DFT results

According to HSE, BaPb₂Cl₆ (P31c) has a theoretical minimum direct band gap of 4.38 eV. According to r2SCAN+U, NaNiTc₂O₆ (C2/m) has a net magnetization of 0.0 μ_B/atom. At the r2SCAN+U+rVV10 level, WCl₄ (tungsten tetrachloride) (P1̄) (remark: the magnetic order is undecided) shows a μ_0M_s of 0.19 T and an energy of the lowest non-ferromagnetic order relative to the ferromagnetic state of 1 meV per magnetic atom. At the HSE level, AlPO3 (R-3) shows a theoretical band gap Eg of 5.0 eV. At the r2SCAN+U level, VReBr₂Cl₄ (C2/m) shows a V/N of 28 Å^3/atom. At the HSE level, Hf₃TaO₄N₃ (R3m) shows a net magnetization of 0.0 μ_B/atom. According to GGA-PBE, RbLuBr₄ (P2/c) has a ΔHf of -1.8 eV per atom. According to r²SCAN, NaCuCo₂O₄ (P3̄m1) has a ΔHf of -1.3 eV per atom. According to r2SCAN+rVV10, KVOF₃ (Aea2) has a V/N of 16 Å^3/atom. At the GGA-PBE level, SiAs₂O₅ (P4̄2₁m) shows a ρ_calc of 2.38 g/cm3, an energy above the convex hull of competing phases of 63 meV/atom and a crystal binding energy relative to isolated atoms of 5.00 eV per atom. According to PET-MAD, Pa₂Ru₂Sn (P4/mbm) (temperature: 1200) has a mean linear thermal expansion coefficient from 300 to 1200 K by molecular dynamics with a universal interatomic potential of 2.0 ×10⁻⁶ K⁻¹. According to GGA-PBE, laurionite-type lead iodide hydroxide has a V/N of 23 Å^3/atom. Experiment gives it a volume of 21.56 Å³/atom (diffraction). At the GGA-PBE level, Sr3P2 (P-3m1) shows a V/N of 32 Å^3/atom. According to optB86b-vdW, TlLaF₆ (P4/mmm) has a net magnetization of 0.0 μ_B/atom. At the r2SCAN+rVV10 level, BeP2O6 (C2/c) shows a V/N of 14 Å^3/atom. In experiments on BeP2O6 (P21/c), the volume is 11.51 Å³/atom (diffraction). At the r²SCAN level, CeCoZn (Pnma) shows a V/N of 18 Å^3/atom.